MoTe2 (molybdenum ditelluride), 2D sheet, 2L, parallel orientation, Te eclipsing Te
functional: DFT-LDA
E_vac − E_CBM: 4.04 eV

ScSbSeTe2, 2D sheet, 180°-twisted bilayer, Te-on-Sc stacking
functional: DFT-LDA
remark: doubtful
work function: 5.84 eV

Ga3P2As [Cm, no. 8]
functional: DFT (PBEsol)
a: 20.16 Å
lattice parameter b: 3.886 Å
cell parameter along the c axis: 6.399 Å
density ρ: 4.584 g/cm³
mean nearest-neighbour (NN) spacing: 2.367 Å
β (conventional cell): 90.01 degrees

zinc-blende GaSb [F-43m]
functional: PET-MAD-S 1.6 (machine-learned potential)
bulk modulus K: 49 GPa
experiment: bulk modulus = 57 GPa

Cu3PdN [Pm-3m]
functional: DFT (PBEsol)
mean density of states in a window of roughly ±0.4 eV centred on EF: 0.146 states/eV per atom

GeSb2Se4, 2D sheet, double layer, interlayer rotation 180°, Se over a subsurface Se site
functional: rSCAN
calculated band gap: 0.00 eV

V4C2AsP [P-6m2, no. 187], SL with (m, n) = (1, 1)
functional: r2SCAN meta-GGA
density ρ: 6.068 g/cm³
mean nearest-neighbour (NN) spacing: 2.167 Å
a: 3.087 Å
cell parameter along the c axis: 11.07 Å
average distance from As to its 6 nearest neighbors: 2.535 Å
average distance from P to its 6 nearest neighbors: 2.412 Å

GaAlAsP [Pm], 1 + 1 superlattice
functional: GLLB-SC
orientationally averaged effective hole mass (harmonic average): 0.293 mₑ